Simulation summary

We ran HSE on Ba2SrI6 in P-62m (-1.6% uniaxial strain along [11-20]) and found that its a is 9.176 Å, its c is 5.072 Å, its D_calc is 5.105 g/cc, its mean nearest-neighbour distance is 3.512 Å, its distance from barium to the closest atom in its first coordination shell is 3.464 Å and its longest Ba bond length in the first coordination shell is 3.780 Å.
When C2H6Cl5SeTa in Cmc21 (-2% biaxial strain in the (001) plane) is calculated with HSE06+D3, the a is 8.005 Å, the b-axis lattice constant is 11.86 Å, the c is 11.17 Å, the D_calc is 2.926 g/cc, the mean nearest-neighbour distance is 1.632 Å and the distance from chlorine to the closest atom in its first coordination shell is 2.287 Å.
We ran HSE on K2MgCl2I2 in I4/mmm (at 1.5 GPa) and found that its a is 4.954 Å, its c is 17.34 Å, its D_calc is 3.333 g/cc and its mean nearest-neighbour distance is 2.849 Å.
We ran r²SCAN on HfGeW2Si2 in Amm2 and found that its a is 3.560 Å, its b-axis lattice constant is 4.227 Å, its c is 12.32 Å, its D_calc is 12.09 g/cc and its mean nearest-neighbour distance is 2.602 Å.
We ran GGA-PBEsol on TiCo in Pm-3m and found that its a is 2.936 Å, its D_calc is 7.010 g/cc, its mean nearest-neighbour distance is 2.542 Å, its distance from titanium to the closest atom in its first coordination shell is 2.542 Å and its longest Ti bond length in the first coordination shell is 2.542 Å. Measurements on it find a = 2.986 Å (powder, X-ray diffraction).
We ran r²SCAN on YRhH6 in R-3m and found that its a is 4.422 Å, its c is 11.62 Å, its D_calc is 5.008 g/cc and its mean nearest-neighbour distance is 1.731 Å.
We ran GGA-PBEsol on Ta8NiC4S8 in R-3m and found that its a is 6.524 Å, its c is 25.09 Å, its D_calc is 9.754 g/cc, its mean nearest-neighbour distance is 2.282 Å, its distance from sulfur to the closest atom in its first coordination shell is 2.349 Å and its longest S bond length in the first coordination shell is 2.516 Å.
When scandium(III) telluride in Fddd is calculated with HSE, the a is 8.304 Å, the b-axis lattice constant is 11.71 Å, the c is 24.78 Å, the D_calc is 5.212 g/cc, the mean nearest-neighbour distance is 2.903 Å and the distance from tellurium to the closest atom in its first coordination shell is 2.900 Å. In the lab, Sc2Te3 (Fddd) shows a = 8.222, b = 11.629, c = 24.608 Å (298 K, diffraction, on the paper's own axes). In the lab, Sc2Te3 (Sc2Te3 type, rhombohedral, R-3m) shows a density of 5.26 g/cm³ (298 K).
We ran r²SCAN on Ni2AuSn4 in R-3m (at 8 GPa) and found that its a is 4.145 Å, its c is 26.07 Å, its D_calc is 10.14 g/cc, its mean nearest-neighbour distance is 2.583 Å, its distance from nickel to the closest atom in its first coordination shell is 2.545 Å and its longest Ni bond length in the first coordination shell is 2.651 Å. In experiments on Ni2AuSn4 (R-3m) at ambient pressure, a = 4.226 Å (diffraction).
We ran GGA-PBEsol on MnTeS2 in R-3m (-2% biaxial strain in the (0001) plane) and found that its a is 3.283 Å, its c is 23.79 Å, its D_calc is 5.532 g/cc, its mean nearest-neighbour distance is 2.385 Å, its distance from sulfur to the closest atom in its first coordination shell is 2.280 Å and its longest S bond length in the first coordination shell is 2.280 Å.
When calcium metaborate in Cccm is calculated with r²SCAN, the a is 4.055 Å, the b-axis lattice constant is 8.149 Å, the c is 8.185 Å, the D_calc is 3.087 g/cc and the mean nearest-neighbour distance is 1.614 Å. In experiments on CaB2O4 (calciborite, Pccn), the density is 2.89 g/cm³ (calculated from X-ray cell).
When Mn2IrCo2PdGa2 in P-4m2 is calculated with r²SCAN, the a is 4.210 Å, the c is 5.906 Å, the D_calc is 10.56 g/cc, the mean nearest-neighbour distance is 2.566 Å, the distance from palladium to the closest atom in its first coordination shell is 2.576 Å and the longest Pd bond length in the first coordination shell is 2.582 Å.